Computed values

| Compound | Symmetry | Case | Method | Remark | Highest zone-center phonon frequency [cm⁻¹] | experiment |
|---|---|---|---|---|---|---|
| Zr2GeC | R3m | - | MACE-MPA-0 (machine-learned potential) | without LO-TO splitting | 458 | - |
| AgInGeSe4 | I-4 | under uniaxial strain of +1.5% in the [001] direction | DFT-r2SCAN | without LO-TO splitting | 272 | - |
| Sr4Br3Cl5 | Pm | +1.8% shear strain between [100] and [010] | DFT-r2SCAN | without LO-TO splitting | 203 | - |
| SnGe3O8 | Immm | - | DFT-r2SCAN | without LO-TO splitting | 855 | - |
| half-Heusler TiPtGe | F-43m | uniaxially strained by +2% along [001], zero transverse strain | DFT-r2SCAN | without LO-TO splitting | 241 | - |
| Mg2Cd3S3Se2 | R3m | biaxially strained by +1.5% in the (0001) plane | DFT-PBEsol | without LO-TO splitting | 349 | - |
| Na2SnGeI6 | R3 | - | DFT-HSE06 | doubtful: this method may have relaxed the cell to another structure than the given one; without LO-TO splitting | 169 | - |
| CaO3 | Aea2 | - | DFT-r2SCAN | without LO-TO splitting | 919 | - |
| WMoAl2 | Pmmm | - | DFT-r2SCAN | without LO-TO splitting | 383 | - |
| NbVW | P-3m1 | applied [0001]–[1-100] shear of +5.4% | DFT-PBEsol | without LO-TO splitting | 276 | - |
| thortveitite-type yttrium disilicate | - | (001) in-plane biaxial strain of +2%, no out-of-plane cell relaxation | DFT-r2SCAN | without LO-TO splitting | 1041 | - |
| RbYLuF7 | Amm2 | - | DFT-PBEsol | without LO-TO splitting | 506 | - |
| NaO2Cl | C2/c | - | DFT-PBEsol | without LO-TO splitting | 836 | - |
| K2AlInTe4 | I-42m | - | DFT (LDA) | without LO-TO splitting | 300 | - |
| 2H-molybdenum ditelluride | P6_3/mmc | - | optB88-vdW | without LO-TO splitting | 278 | highest zone-centre phonon 290 cm⁻¹ (micro-Raman) |
| CsSnH | Ama2 | applied [010]–[100] shear of +0.75% | DFT-PBEsol | without LO-TO splitting | 1522 | - |
| In2GaAl2P5 | I-4m2 | applied [110]–[001] shear of +2.25% | DFT-PBEsol | without LO-TO splitting | 434 | - |
| SrTiSb | I4/mmm | -0.5% biaxial strain in the (110) plane | DFT-r2SCAN | without LO-TO splitting | 220 | - |
| Al2SiTe | I-42d | applied [001]–[100] shear of +2.25% | PBE0 | without LO-TO splitting | 477 | - |
| Nb3Au | Pm-3n | (111) in-plane biaxial strain of +3%, no out-of-plane cell relaxation | HISS | without LO-TO splitting | 268 | - |
| AgHg2GaTe4 | I-42m | biaxially strained by +1.2% in the (001) plane | BEEF-vdW | without LO-TO splitting | 169 | - |
| VPt3 | Pm-3m | -3% uniaxial strain along [001] | MEAM (force field) | without LO-TO splitting | 400 | - |
| Sc2N | P6_3mc | biaxially strained by +3.6% in the (11-20) plane | DFT-r2SCAN | without LO-TO splitting | 451 | - |
| NiCu4 | I4/m | - | DFT-PBEsol | without LO-TO splitting | 250 | - |
| BaSrPdAg | Amm2 | biaxially strained by +2% in the (001) plane | DFT-PBEsol | without LO-TO splitting | 127 | - |
| vanadium aluminum carbide MAX phase | - | - | DFT-PBEsol | without LO-TO splitting | 724 | - |
| BaRuAs | P4/nmm | -2% biaxial strain in the (001) plane | DFT-HSE06 | without LO-TO splitting | 292 | - |
| Na3Li2I5 | Imm2 | - | DFT-PBEsol | without LO-TO splitting | 332 | - |
| ThCr2Si2-type LaCo2P2 | - | at a pressure of 4 GPa | MACE-MPA-0 (machine-learned potential) | without LO-TO splitting | 351 | LaCo2P2 (I4/mmm) at ambient pressure: highest zone-centre phonon 347.6 cm⁻¹ (single crystal, Raman) |
| Zn5Se2Te3 | R3m | - | Stillinger-Weber (force field) | without LO-TO splitting | 317 | - |
| NaCl2F | P4/mmm | - | PET-MAD-S 1.6+D3(BJ) (machine-learned potential) | without LO-TO splitting | 498 | - |
| Zn2LaS3 | P-3m1 | - | DFT-r2SCAN | without LO-TO splitting | 299 | - |